Calculated properties

| Compound | Symmetry | System | Functional | Remark | Result | measured |
|---|---|---|---|---|---|---|
| B2 Ca1 Ge1 O6 | R3̄ | - | MN12-SX | - | calculated smallest direct gap 6.780 eV | - |
| Ag1 In4 Ni1 | P4/mmm | - | r2SCAN | - | volume 20.6 Å³/atom | - |
| NiAgGa4 | P4/mmm | - | SevenNet-l3i5 (machine-learned potential) | doubtful: it relaxed to a cell whose proportions differ from the given one's by over 8% | volume 17.7 Å³/atom | - |
| Co1 Ir1 Mg1 Sn1 | F4̄3m | -3% biaxial strain in the (110) plane | MACE-MPA-0 (machine-learned potential) | - | energy relative to the unstrained cell 25.85 meV/atom; mean in-plane stress, positive in tension -9.739 GPa | - |
| Co1 Hf4 Ru3 | Pmmm | -1% biaxial strain in the (001) plane | LDA | - | density of states within about 0.2 eV of the Fermi level 0.599 states/eV per atom; largest spin moment on one atom 0.000 μB | - |
| Fe1 La1 Si1 | P4/nmm | -1.5% biaxial strain in the (100) plane | HSE06 | - | volume 20.0 Å³/atom | - |
| C8 Nb3 Si5 | P3m1 | - | r2SCAN | - | volume 11.8 Å³/atom | - |
| C3 S8 | P1̄ | at 4.5 GPa | optPBE-vdW | - | volume 17.7 Å³/atom | C3 S8 (P-1) at ambient pressure: volume = 20.98 Å³/atom (diffraction) |
| Be2Sn2P3As | C2 | - | r2SCAN | - | volume 20.4 Å³/atom | - |
| Cd1 Se1 Sn1 Te1 | P4/mmm | at 3 GPa | CHGNet 0.3.0 (machine-learned potential) | - | volume 27.1 Å³/atom | - |
| Rh2 Sc1 Te2 Yb1 | P4̄m2 | -1% biaxial strain in the (001) plane | r2SCAN | - | volume 21.3 Å³/atom | - |
| Co1 Mo4 Rh1 | F4̄3m | - | PBEsol | - | volume 15.1 Å³/atom | - |
| Mg2 O4 Sn1 | C2/m | +0.75% uniaxial strain along [100] | r2SCAN | - | calculated smallest direct gap 3.509 eV | - |
| Ba2 Mn1 Nb1 O6 | Fm3̄m | spins alternating (111) planes | AM05+SOC | - | net moment 0.00 μB/atom | - |
| K3 O4 Sb1 | P4̄3n | -4.5% biaxial strain in the (001) plane, other dimensions held | HSE06 | doubtful: two programs disagree under PBEsol | energy relative to the unstrained cell 25.76 meV/atom | - |
| ordered AgCd₀.₅Zn₁.₅GaS₄ | P1 | -3% uniaxial strain along [010] | vdW-DF-cx | - | calculated smallest direct gap 1.582 eV | - |
| PdS6Br2 | P-1 | -0.5% uniaxial strain along [001] | r2SCAN+rVV10 | - | calculated smallest direct gap 1.204 eV | - |
| Fe1 Mn2 Pd2 Pt1 | P4mm | -1.5% uniaxial strain along [110] | MACE-MPA-0 (machine-learned potential) | not the ground state | energy relative to the unstrained cell 1.274 meV/atom; uniaxial stress, positive in tension -1.829 GPa | - |
| Al2 O5 Ti1 | Pnnm | - | MS2 | - | calculated band gap 4.15 eV | - |
| C6H8Cl2N2Pd | P2/c | - | rVV10 | - | mean electron mass 1.64 m_e | - |
| ordered NaMg₀.₅Hg₀.₅F₃ | R3 | - | HSE06 | - | calculated band gap 4.40 eV | - |
| ordered ZnSe₀.₁₂₅Te₀.₈₇₅ | Pmm2 | - | BEEF-vdW | - | calculated smallest direct gap 1.060 eV | - |
| C₄H₃BrN₂ | P2₁/c | - | PET-OMat-S+D3(BJ) (machine-learned potential) | - | lowest optical phonon at the zone centre (negative if imaginary) -34.04 cm⁻¹ | - |
| ordered AgSn₀.₅Si₀.₅Te₂ | P1 | - | r2SCANh | - | calculated smallest direct gap 0.859 eV | - |